{"compound": "Ti4(CN2)N4", "space_group": "Immm", "method": "r2SCAN", "remark": "the magnetic order is undecided", "net moment [μB/atom]": 0.1}
{"compound": "LiInSe2", "space_group": "R-3m", "system": "no spin", "method": "r2SCAN+rVV10", "volume [Å³/atom]": 21}
{"compound": "NiHg3 intermetallic", "space_group": "Fmmm", "system": "(010) facet, slab: large", "method": "RPBE", "remark": "relaxed again to a volume 10% larger than its try's", "adsorption energy of H by RPBE [eV]": 0.25}
{"compound": "B6P", "space_group": "R-3m", "method": "HSE06+D3", "calculated band gap [eV]": 3.3, "expt.": "band gap = 3.35 eV"}
{"compound": "Na5InO4 (sodium indium oxide)", "space_group": "Pmmn", "system": "(101) facet", "method": "the study of adsorption in HSE06+D4 (starting from r2SCAN's structures)", "remark": "at this coverage", "adsorption energy of H by HSE06+D4 [eV]": -0.70}
{"compound": "ScZr4N (scandium zirconium nitride)", "space_group": "C2/c", "method": "r2SCAN", "density [g/cm³]": 5.76, "energy above competing phases [meV/atom]": 63, "cohesive energy [eV/atom]": 5.92, "states at Fermi level [per eV per atom]": 0.95}
{"compound": "Sr2GaAl intermetallic", "space_group": "R3m", "method": "r2SCAN+rVV10", "volume [Å³/atom]": 35}
{"compound": "Sr2PtHfO6", "space_group": "P21/c", "system": "no spin", "method": "r2SCAN", "energy of formation [eV/atom]": -2.7}
{"compound": "BaSrAl2Ge2N6(110) surface", "space_group": "Pmc2_1", "method": "DD-RSH-CAM, as a correction to r2SCAN", "remark": "about 0.9 eV more on a face of like energy", "ionisation energy by DD-RSH-CAM at the most stable face [eV]": 3.39, "electron affinity by DD-RSH-CAM [eV]": -0.43}
{"compound": "MnNiAl2 intermetallic", "space_group": "P-3m1", "system": "v_Mn×", "method": "r2SCAN", "change of the net moment by a vacancy [μB]": 3.41}
{"compound": "C2/c FeSiO3 clinopyroxene", "method": "r2SCAN+U", "energy of formation [eV/atom]": -2.5, "expt.": "FeSiO3 (orthoferrosilite, Pbca): formation enthalpy = -285 kcal/mol"}
{"compound": "Mg8Ni15CrO24 (magnesium nickel chromium oxide)", "space_group": "Cmm2", "method": "r2SCAN+U", "volume [Å³/atom]": 9}
{"compound": "PbLu15W7TcO48", "space_group": "P1", "method": "r2SCANh", "density [g/cm³]": 9.56}
{"compound": "Cs4PtSn9", "space_group": "P2/c", "method": "r2SCAN+rVV10", "bulk modulus [GPa]": 11}
{"compound": "Nb5N6 (niobium nitride)", "space_group": "P6_3/mcm", "system": "face: (0 0 1), rich: N", "method": "r2SCAN", "surface energy of the lowest termination of (001) at the N-rich limit [J/m²]": 1.89}
{"compound": "In", "space_group": "I-43d", "method": "r2SCAN+rVV10", "volume [Å³/atom]": 26, "expt.": "In (I4/mmm): volume = 26.14 Å³/atom (diffraction)"}